Computed values

1. cubic ZnSe: GGA-PBEsol theoretical bandgap 1.3 eV; vs measured: band gap 2.58 eV (298 K, direct)
2. zinc-blende CdS in F-43m, No. 216: GGA-PBE volume 26 Å³ per atom; vs measured: volume 24.81 Å³/atom (diffraction)
3. Heusler YAu<sub>2</sub>In: GGA-PBEsol (remark: without LO-TO splitting) maximum zone-center phonon frequency (no LO-TO splitting) 152 cm-1
4. B2 AuZn, uniaxial strain ε = +0.5% along [111]: WC in-plane ρλ product 8.144 10⁻¹⁶ Ω m², ρλ figure of merit for c-axis transport 8.020 10⁻¹⁶ Ω m²
5. beta-cristobalite SiO2 in I-42d: PBE+D3(BJ) volume 14 Å³ per atom; vs measured: SiO2 (P3221): volume 12.58 Å³/atom (298 K, diffraction)
6. zinc-blende ZnS in F-43m, No. 216, pressurized to 6 GPa: GGA-PBEsol volume 18 Å³ per atom; vs measured: ZnS (F-43m) at ambient pressure: volume 20.51 Å³/atom (diffraction)
7. CaF2-type PtGa<sub>2</sub>, -3% biaxial strain parallel to (110): DFT-LDA density of states within about 0.2 eV of the Fermi energy 0.384 states/eV per atom, Fermi velocity averaged over the Fermi surface 10.29 10⁵ m/s
8. InBr in Cmcm, No. 63: GGA-PBE theoretical bandgap 1.2 eV; vs measured: band gap 2.13 eV (an indirect exciton gap, at 2 K, by wavelength-modulated absorption, on a single crystal)
9. CdHgS<sub>2</sub> in P-4m2, No. 115: PET-MAD-S 1.6 (machine-learned potential) volume 26 Å³ per atom
10. zinc-blende SiC: GGA-PBEsol G<sub>H</sub> 187.2 GPa, Hill Young's modulus E<sub>H</sub> 437.9 GPa, C<sub>11</sub> 389.4 GPa, C<sub>12</sub> 137.0 GPa, C<sub>44</sub> 243.8 GPa, ν<sub>VRH</sub> 0.170; vs measured: shear modulus 168.3 GPa (β, cubic), Young's modulus 450 GPa (polycrystal, CVD, average of commercial grades), C11 390 GPa (cubic), C12 142 GPa (cubic), C44 256 GPa (zinc blende (3C, beta), quoted earlier experiment), Poisson's ratio 0.19 (β)
11. Ag<sub>2</sub>BrCl in P4/mmm, No. 123: GFN1-xTB (tight binding) B<sub>0</sub> 56 GPa
12. cristobalite-type BPO<sub>4</sub>, +3% biaxial strain parallel to (100): r2SCAN meta-GGA average electron effective mass 0.57 m0